hybrid DFT (HSE06) predicts that beta-gallium(II) sulfide has a volume of 24.2 Å3/atom. Experiment gives it a volume of 21.57 Å³/atom (diffraction).
PBE+D3 gives Na2ZnGe2S6 [Cc, monoclinic] a volume of 22.5 Å3/atom. As measured, Na2ZnGe2S6 (Cc) has a volume of 22.68 Å³/atom (293 K, diffraction).
optB88-vdW predicts that AlB2-type chromium diboride has a volume of 7.7 Å3/atom. In the lab, it shows a volume of 7.82 Å³/atom (diffraction).
vdW-DF3-opt2 gives rock-salt lanthanum monosulfide a volume of 24.9 Å3/atom. When it is measured, the volume is 24.24 Å³/atom (diffraction).
DFT (PBEsol) gives YBCO-124 (Ba2YCu4O8) a volume of 13.2 Å3/atom. In experiments on it, the volume is 13.42 Å³/atom (11 K, diffraction).
r²SCANh gives Na2Be4(B2O5)(BO3)2 [P1, triclinic] a volume of 9.5 Å3/atom.
DFT (PBE) predicts that SbF3 (antimony trifluoride) [Ama2, orthorhombic] has a volume of 18.4 Å3/atom. When it is measured, the volume is 16.76 Å³/atom (diffraction).
MS2 predicts that LiClO4 [Pnma] has a volume of 11.9 Å3/atom. As measured, LiClO4 (Pnma) has a volume of 11.91 Å³/atom (173 K, diffraction).
BLYP gives Re4Si7 [Cm, monoclinic] a volume of 14.6 Å3/atom.
SCAN predicts that NaB15 [Imma, orthorhombic] has a volume of 7.8 Å3/atom. As measured, it has a volume of 7.92 Å³/atom (diffraction).
hybrid DFT (HSE06) predicts that KInSe2 [C2/c, monoclinic] has a volume of 32.5 Å3/atom. Experiment gives KInSe2 (C2/c) a volume of 31.17 Å³/atom (diffraction).
DFT (r2SCAN) gives CsLu7Se11 [Cmce, orthorhombic] a volume of 28.7 Å3/atom. In the lab, it shows a volume of 28.19 Å³/atom (293 K, diffraction).
RPBE predicts that full-Heusler Fe2VSn has a volume of 14.0 Å3/atom. Experimentally, it has a volume of 13.23 Å³/atom (diffraction).
r²SCAN+D4 gives SrMg3SiN4 [I4_1/a, tetragonal] a volume of 12.4 Å3/atom. When SrMg3SiN4 (I41/a) is measured, the volume is 12.40 Å³/atom (293 K, diffraction).
MS2 predicts that Ba2HgS5 [Pnma] has a volume of 27.9 Å3/atom. Experiment gives Ba2HgS5 (Pnma) a volume of 27.67 Å³/atom (293 K, diffraction).
optB88-vdW gives cubic thallium iodide a volume of 37.9 Å3/atom. In experiments on TlI (Pm-3m), the volume is 36.99 Å³/atom (diffraction).